Calculated properties

| formula | space group | case | measured | method | remark | calculated E_gap [eV] |
|---|---|---|---|---|---|---|
| CdGdCsSe3 | Cmcm | at the r2SCAN+rVV10 geometry | band gap = 2.6 eV (single crystal, (010) face) | HISS | - | 3.51 |
| Sr4V2O4(Se2O5)(SeO3)4 | Fdd2 | on the r2SCAN structure | band gap = 2.66 eV (powder, UV-vis diffuse reflectance) | mTASK | - | 3.52 |
| PrLuSe3 | Cmcm | - | optical gap = 1.56 eV (at an unstated temperature, by diffuse reflectance) | vdW-DF2 | 4f levels left out | 0.70 |
| MnBi2Te4 | R-3m | - | band gap = 0.17 eV (single crystal, 30 K, infrared interband onset) | B3LYP | it relaxed far from the starting structure | 1.62 |
| Hg3Tl2Te4 | C2/c | at the r2SCAN+rVV10 geometry | optical gap = 0.9 eV (at an unstated temperature) | r²SCANh | - | 1.43 |
| alpha-VAg3O4 | - | at the r²SCAN equilibrium geometry | - | CAM-B3LYP | - | 5.08 |
| cubic PbF2 | - | - | band gap = 5.0 eV (CaF2 type, approximate) | vdW-DF-cx | - | 4.43 |
| Na2SiO3 | Cmc21 | - | - | BEEF-vdW | - | 4.05 |
| rock-salt CaTe | Fm-3m | on the r2SCAN+rVV10 structure | optical gap = 4.1 eV | r²SCANh | - | 2.43 |
| zinc-blende AlAs | - | - | band gap = 2.16 eV (approximate) | HSEsol | - | 1.99 |
| RTP (RbTiO5P) | - | - | optical gap = 3.22 eV (along c, polarized transmission) | revPBE | - | 3.03 |
| cubic SnCsCl3 | - | at the r2SCAN+rVV10 geometry | band gap = 2.83 eV (cubic perovskite, powder, 300 K, UV-visible diffuse reflectance) | G₀W₀@HSE06 | - | 2.05 |
| GaMo4S8 | F-43m | on the r2SCAN structure | - | r²SCANh | - | 0.80 |
| In3Ru | P4_2/mnm | at the r²SCAN equilibrium geometry | - | r²SCAN0 | - | 1.29 |
| MgB4 | Pnma | - | - | DFT-PBEsol | - | 0.34 |
| calcite-type FeBO3 | - | - | - | PBE+U | - | 1.99 |